Calculated properties

[r2SCAN meta-GGA] scheelite-type CaMoO4 (I41/a), at 8 GPa: theoretical minimum direct band gap = 3.732 eV; vs measured: CaMoO4 (tetragonal scheelite, I41/a) at ambient pressure: band gap = 3.79 eV (powder, UV-vis diffuse reflectance)
[r2SCAN meta-GGA] HfOS (P2_13), +3% axial strain in the [001] direction: theoretical minimum direct band gap = 3.872 eV
[vdW-DF-C09] LaFeO3 (Imma): theoretical minimum direct band gap = 0.371 eV
[HSE06 hybrid DFT] Cd2ZnSSe2 (Cmc2_1): theoretical minimum direct band gap = 1.993 eV
[HSE06 hybrid DFT] MoWO6 (P4mm): theoretical minimum direct band gap = 1.222 eV
[HSE06+D3(BJ)] C18H10Cl2O2S2 (P-1), -1.2% axial strain in the [100] direction: theoretical minimum direct band gap = 2.025 eV; vs measured: unstrained C18H10Cl2O2S2 (P-1): optical gap = 2.08 eV (295 K, optical spectroscopy)
[HSE06 hybrid DFT] InB3N4 (Amm2), +0.75% (010) biaxial strain: theoretical minimum direct band gap = 2.212 eV, directional harmonic mean hole mass ⟨1/mh*⟩⁻¹ = 0.754 m₀, strain energy = 1.711 meV/atom, average in-plane normal stress (+ tensile, − compressive) = 3.918 GPa
[HSE06+D3] CO2 (R-3c), external pressure of 3 GPa: theoretical minimum direct band gap = 8.749 eV
[MGGAC] C10H12O8 (P-1), at 1.5 GPa: theoretical minimum direct band gap = 3.562 eV
[DD-r²SCANH] Ge3Si3N8 (R3): theoretical minimum direct band gap = 5.310 eV
[r2SCAN meta-GGA] MgZn3S4 (P-43m): theoretical minimum direct band gap = 2.942 eV; vs measured: Zn0.75Mg0.25S (alloy, P63mc): band gap = 3.95 eV (film, 300 K, optical transmission)
[B1WC] SnGe2 (C222_1): theoretical minimum direct band gap = 0.690 eV